First-principles data

Within DFT (PBEsol), V2InC (P63/mmc, hexagonal) (ε_biaxial = +1.5%, strain plane (0001) in the ordered-cell basis) is found to have a length of lattice vector a of 3.029 Å and a c lattice constant of 13.32 Å.
Within DFT (PBE), epsilon-triiron nitride is found to have a length of lattice vector a of 4.655 Å and a c lattice constant of 4.311 Å. As measured, Fe3N (P6322) has a = 2.7 Å (hexagonal, hcp iron subcell).
GeSi2O6 (C2, monoclinic) was studied in DFT (PBE), where its length of lattice vector a equals 8.803 Å, its cell parameter along the b axis equals 4.999 Å, its c lattice constant equals 5.572 Å, its density equals 3.045 g/cc, its ⟨d_NN⟩ equals 1.645 Å and its mean nearest-neighbour (NN) distance of germanium for a coordination number of 4 equals 1.755 Å.
Within DFT (PBEsol), a slab model of the (0001) surface of FeRu3 (approximately 8 Å thick) (remark: doubtful) is found to have a length of lattice vector a of 5.274 Å, a ⟨d_NN⟩ of 2.488 Å and a thickness t measured between outermost atomic centres of 6.137 Å.
Within DFT (PBE), Pb replacing Al (PbAl) in MgScAlO4 (R3m, rhombohedral) (1 in every 4 substituted) is found to have a length of lattice vector a of 3.337 Å, a c lattice constant of 25.60 Å, an average bond length at the dopant site (5 nearest neighbors) of 2.201 Å and an atomic volume change ΔΩ/Ω_0 of 6.498 %.
Within DFT (PBE), Mn3Zn2Al (P4/mmm, tetragonal) is found to have a length of lattice vector a of 2.748 Å, a c lattice constant of 10.67 Å, a density of 6.649 g/cc, a ⟨d_NN⟩ of 2.630 Å and a minimum nearest-neighbour distance of 2.619 Å.
Within PBE+D3(BJ), ordered WS1.5Se0.5 (P3m1, trigonal) is found to have a length of lattice vector a of 3.183 Å and a c lattice constant of 12.30 Å.
W2MoSi6 (C222, orthorhombic) was studied in DFT (PBE), where its length of lattice vector a equals 4.613 Å, its cell parameter along the b axis equals 7.997 Å, its c lattice constant equals 6.633 Å, its density equals 8.580 g/cc, its ⟨d_NN⟩ equals 2.572 Å and its minimum nearest-neighbour distance equals 2.566 Å.
Within DFT (PBE), ordered In0.75Ga0.25As (R3m, rhombohedral) is found to have a length of lattice vector a of 4.298 Å and a c lattice constant of 42.11 Å.
Within DFT (PBE), ordered Sc0.75In0.25N (R-3m, rhombohedral) is found to have a length of lattice vector a of 3.240 Å, a c lattice constant of 31.45 Å, a density of 5.329 g/cc, a ⟨d_NN⟩ of 2.270 Å and a mean nearest-neighbour (NN) distance of indium for a coordination number of 6 of 2.331 Å.
Within DFT (PBEsol), TiCoSi (P-62m) is found to have a length of lattice vector a of 5.956 Å, a c lattice constant of 3.681 Å, a density of 5.943 g/cc, a ⟨d_NN⟩ of 2.390 Å and a minimum nearest-neighbour distance of 2.305 Å.
Within DFT (PBEsol), Cd replacing In (CdIn) in HgIn2 (I4/mmm, tetragonal) (10% Cd doping) is found to have a length of lattice vector a of 3.327 Å, a c lattice constant of 13.16 Å, an average bond length at the dopant site (12 nearest neighbors) of 3.238 Å and an atomic volume change ΔΩ/Ω_0 of -1.507 %.
Si3CGe2 (Imm2, orthorhombic) was studied in DFT (PBEsol), where its length of lattice vector a equals 3.599 Å, its cell parameter along the b axis equals 10.94 Å and its c lattice constant equals 5.166 Å.
Within DFT (PBEsol), FeNiCu (P3m1, trigonal) is found to have a length of lattice vector a of 2.483 Å, a c lattice constant of 6.151 Å, a density of 9.007 g/cc, a ⟨d_NN⟩ of 2.458 Å and a minimum nearest-neighbour distance of 2.446 Å.
Within DFT (PBE), InAlO3 (Cc, monoclinic) is found to have a length of lattice vector a of 9.874 Å, a cell parameter along the b axis of 6.128 Å, a c lattice constant of 5.445 Å, a density of 4.091 g/cc, a ⟨d_NN⟩ of 1.839 Å and a β angle of the conventional unit cell of 110.7 degrees.
Ti2CN (P4/mmm, tetragonal) was studied in DFT (PBE), where its length of lattice vector a equals 3.032 Å, its c lattice constant equals 4.290 Å, its density equals 5.126 g/cc, its ⟨d_NN⟩ equals 2.144 Å and its minimum nearest-neighbour distance equals 2.144 Å.
Within DFT (PBEsol), As replacing Ge (AsGe) (site 2 of 3) in ordered Ge0.875Si0.125 (R3, rhombohedral) (1 in every 28 substituted) is found to have a length of lattice vector a of 9.755 Å, a c lattice constant of 6.012 Å, an average bond length at the dopant site (4 nearest neighbors) of 2.498 Å and an atomic volume change ΔΩ/Ω_0 of 0.408 %.
Within DFT-LDA, Sn replacing Al (SnAl) (site 3 of 3) in TiTaAl6 (Cmmm, orthorhombic) (in-plane biaxial strain of +1.5%, (001)-oriented ({110} in the tetragonal setting), 1 of 24 sites doped) is found to have a length of lattice vector a of 5.435 Å, a cell parameter along the b axis of 8.615 Å, a c lattice constant of 5.379 Å, an average bond length at the dopant site (12 nearest neighbors) of 2.864 Å and an atomic volume change ΔΩ/Ω_0 of 0.644 %.
P substituting for As (site 1 of 4) in NbMo3As4 (Pm) (under -1% of biaxial strain in the (001) plane (on the ordered crystal's own axes), 1 in 16) was studied in DFT (PBEsol), where its length of lattice vector a equals 5.927 Å, its cell parameter along the b axis equals 3.344 Å, its c lattice constant equals 6.470 Å, its average bond length at the dopant site (8 nearest neighbors) equals 2.623 Å and its atomic volume change ΔΩ/Ω_0 equals -0.358 %.
Within DFT (PBE), NiAs-type iron selenide is found to have a length of lattice vector a of 3.827 Å and a c lattice constant of 5.019 Å. Experimentally, it has a = 3.636, c = 5.946 Å (diffraction).
Within DFT (r2SCAN), Sb substituting for Ta in TiTaNb2N4 (P3m1) (1 in 4) is found to have a length of lattice vector a of 2.976 Å, a c lattice constant of 11.03 Å, an average bond length at the dopant site (6 nearest neighbors) of 2.355 Å and an atomic volume change ΔΩ/Ω_0 of 2.037 %.
KNb4O5F (P4/mmm, tetragonal) was studied in DFT (r2SCAN), where its length of lattice vector a equals 4.161 Å and its c lattice constant equals 8.376 Å. As measured, it has a = 4.155, c = 8.377 Å (X-ray diffraction).
Within DFT (r2SCAN), Pb substituting for Al in InAlPAs (Pmm2) (1 in 8) is found to have a length of lattice vector a of 4.124 Å, a cell parameter along the b axis of 4.130 Å, a c lattice constant of 5.830 Å, an average bond length at the dopant site (4 nearest neighbors) of 2.753 Å and an atomic volume change ΔΩ/Ω_0 of 2.765 %.
Within DFT (PBE), GeSc2Te4 (I-4m2) is found to have a length of lattice vector a of 5.910 Å, a c lattice constant of 11.70 Å, a density of 5.467 g/cc, a ⟨d_NN⟩ of 2.910 Å and a minimum nearest-neighbour distance of 2.883 Å.